First-principles data

1. Sr2MnO3 in Immm, +1% axial strain in the [010] direction: r²SCAN (remark: without LO-TO splitting) highest Γ-point phonon frequency 509 1/cm
2. La4Cd3Ga in R-3m: GGA-PBEsol (remark: without LO-TO splitting) highest Γ-point phonon frequency 121 1/cm
3. Ga3VO7 in R3m: GFN1-xTB (tight binding) (remark: without LO-TO splitting) highest Γ-point phonon frequency 787 1/cm
4. ScInS2 in P63/mmc, -1.5% biaxial strain in the (0001) plane: N12 (remark: without LO-TO splitting) highest Γ-point phonon frequency 375 1/cm
5. ordered GaP0.25As0.25Sb0.5 in Pmm2: HSE (remark: without LO-TO splitting) highest Γ-point phonon frequency 335 1/cm
6. La2YLuO6 in P2_1/c: MACE-MPA-0+D3(BJ) (machine-learned potential) (remark: without LO-TO splitting) highest Γ-point phonon frequency 606 1/cm
7. ordered Ga0.5Al1.5NBi in Cmm2, cell parameters taken from GaAl3N2Sb2: r²SCAN (remark: without LO-TO splitting) highest Γ-point phonon frequency 794 1/cm
8. TaPd2Ni in P4/mmm: PET-OMat-S (machine-learned potential) (remark: without LO-TO splitting) highest Γ-point phonon frequency 210 1/cm
9. K4Na2AsP in P-6m2: SevenNet-l3i5 (machine-learned potential) (remark: without LO-TO splitting) highest Γ-point phonon frequency 168 1/cm
10. Sr2CaS3 in P-3m1: GGA-PBEsol (remark: without LO-TO splitting) highest Γ-point phonon frequency 289 1/cm
11. NaSeO4 in P-1: r²SCAN (remark: without LO-TO splitting) highest Γ-point phonon frequency 962 1/cm
12. ordered Mg0.2Hg0.4Zn0.4S in I-4m2: PET-MAD-S 1.6 (machine-learned potential) (remark: without LO-TO splitting) highest Γ-point phonon frequency 378 1/cm
13. TiWS2Te2 in P-6m2: r²SCAN+rVV10 (remark: without LO-TO splitting) highest Γ-point phonon frequency 369 1/cm
14. Ti6Ge2Si in P-62m: MACE-MPA-0 (machine-learned potential) (remark: without LO-TO splitting) highest Γ-point phonon frequency 434 1/cm
15. Mo2Ag2Cu in I4mm, +2.4% strain along the [001] axis, no transverse cell relaxation: MACE-MPA-0 (machine-learned potential) (remark: without LO-TO splitting) highest Γ-point phonon frequency 179 1/cm
16. ZrS2 in P63mc, -4.5% biaxial strain in the (0001) plane, other dimensions held: rev-vdW-DF2 (remark: without LO-TO splitting) highest Γ-point phonon frequency 375 1/cm; vs experiment: unstrained ZrS2 (P-3m1): highest zone-centre phonon 335 cm⁻¹ (Raman at room temperature)
17. ordered Cd0.75Zn0.25Se in P-43m, external pressure of 10 GPa: r²SCAN (remark: without LO-TO splitting) highest Γ-point phonon frequency 251 1/cm
18. Sb2Ga2S5Se in C2: HSE (remark: without LO-TO splitting) highest Γ-point phonon frequency 390 1/cm
19. Mg2GeZn2O5 in R3m: GGA-PBEsol (remark: without LO-TO splitting) highest Γ-point phonon frequency 584 1/cm
20. ordered Cd0.8Hg0.2S in R3m: GGA-PBEsol (remark: without LO-TO splitting) highest Γ-point phonon frequency 293 1/cm
21. SrPd2Zn in R-3m: HSE (remark: without LO-TO splitting) highest Γ-point phonon frequency 195 1/cm
22. MgGeP2 in I-42d, +0.75% shear deformation between [100] and [001]: GGA-PBEsol (remark: without LO-TO splitting) highest Γ-point phonon frequency 381 1/cm
23. HfTa2VC2 in Pm: GGA-PBEsol (remark: without LO-TO splitting) highest Γ-point phonon frequency 690 1/cm
24. TaB in Cmcm, +1.5% shear strain between [100] and [010]: HSE (remark: without LO-TO splitting) highest Γ-point phonon frequency 603 1/cm